Computed values

Formula, Space group, System, Method, Remark, Result, experiment
tetragonal O2 Pb1 Se1 Zr1, #123, -, LDA, -, calculated band-gap energy 0.89 eV, -
LaFeAl2O6, I-42m, -, PET-OMat-S (machine-learned potential), not the ground state, atomic volume 10.3 A^3/atom, -
cubic perovskite PbSnO3, #221, -, GW (G0W0@PBE), -, calculated E_g^dir 3.279 eV, "PbSnO3 (Fd-3m): band gap = 2.8 eV (powder, UV-vis diffuse reflectance)"
AgTlTe, Pnma, "+1.6% biaxial strain in the (001) plane, other dimensions held", PBE, -, mean NN distance 3.044 Å; minimum distance from Ag to its nearest neighbors 2.861 Å; maximum distance from Ag to its first-shell neighbors 3.604 Å, -
WMoS3Se, P3m1, "+2.4% biaxial strain in the (0001) plane, other dimensions held", PET-OMat-S+D3(BJ) (machine-learned potential), -, E_strained − E_unstrained 16.18 meV atom⁻¹; mean in-plane stress σ_∥ (positive = tensile) 5.750 GPa, -
W2Mo2SeS7, Cm, +2% biaxial strain in the (100) plane, PBE+D3(BJ), -, E_strained − E_unstrained 11.48 meV atom⁻¹; mean in-plane stress σ_∥ (positive = tensile) 5.263 GPa, -
hexagonal Mo1 N2 W1, #187, "P-6m2 configuration, 8% heteroatomic pairs", r2SCAN, -, cell parameter a 2.861 Å; c-axis lattice parameter 17.25 Å; mass density 12.54 g/cm^3; mean NN distance 2.176 Å, -
tetragonal Co1 Fe1 Ni6, #123, -, MACE-MPA-0 (machine-learned potential), -, incompressibility 215 GPa, -